## SrGaGeH in P3m1
hybrid DFT (HSE06) results
computed least direct gap: 1.39 eV

## AlF₆GaRb₂ in Fm-3m
DFT (r2SCAN) results
computed least direct gap: 5.36 eV

## AgS₂Tm in I4₁md
hybrid DFT (HSE06) results
remark: 4f levels left out
computed least direct gap: 3.28 eV

## CsNiI3 in P63/mmc
hybrid DFT (HSE06) results
computed least direct gap: 2.60 eV
measured: optical gap 1.47 eV (powder, diffuse reflectance)

## IIn in Pm-3m
hybrid DFT (HSE06) results
computed least direct gap: 1.57 eV

## CeCl₆Cs₂ in P-3m1
hybrid DFT (HSE06) results
computed least direct gap: 3.21 eV

## Na4Cd2As2O in I4/mmm
hybrid DFT (HSE06) results
computed least direct gap: 0.70 eV
density: 4.32 g/cm³
energy above competing phases: 19 meV/atom

## GaInO₇Zn₄ in P6₃/mmc
hybrid DFT (HSE06) results
computed least direct gap: 2.82 eV

## CeLiNO in P4/nmm, NSP calculation
r2SCAN+rVV10 results
computed least direct gap: 1.56 eV

## γ-Na2BeF4 in Pnma
r2SCAN+rVV10 results
computed least direct gap: 7.69 eV

## TbInTa2O8 in P2
hybrid DFT (HSE06) results
remark: 4f levels left out
computed least direct gap: 5.29 eV

## P₃Rb₂ in Fmmm
r2SCAN+rVV10 results
computed least direct gap: 0.93 eV

## RhSbTh in F-43m
hybrid DFT (HSE06) results
computed least direct gap: 1.65 eV

## AgAs₅BiP₈Sb in Pnma
DFT (LDA) results
computed least direct gap: 1.05 eV

## AgBaSe₃Y in Cmcm
hybrid DFT (HSE06) results
computed least direct gap: 2.39 eV

## ClISn in Imma
hybrid DFT (HSE06) results
computed least direct gap: 1.63 eV

## RbGeF3 in P21/m
hybrid DFT (HSE06) results
computed least direct gap: 4.64 eV

## β-N₂SZr₂
hybrid DFT (HSE06) results
computed least direct gap: 2.63 eV

## Br₂NbO in C2
hybrid DFT (HSE06) results
computed least direct gap: 1.99 eV

## TlSbS2 in P21/m
hybrid DFT (HSE06) results
computed least direct gap: 1.70 eV
density: 5.96 g/cm³
energy above competing phases: 27 meV/atom
measured: TlSbS2 (P-1): smallest direct gap 1.69 eV (300 K, reflectivity); TlSbS2 (weissbergite, P-1): density 5.79 g/cm³

## PbTeCl4 in I4/m
hybrid DFT (HSE06) results
computed least direct gap: 2.19 eV

## elpasolite F₆NaRb₂Sc
hybrid DFT (HSE06) results
computed least direct gap: 9.38 eV

## FNa₃Te in Pm-3m
HSE06+D3 results
computed least direct gap: 3.89 eV
density: 3.79 g/cm³
energy above competing phases: -39 meV/atom

## CI₂Y₂ in P-3m1
hybrid DFT (HSE06) results
computed least direct gap: 1.61 eV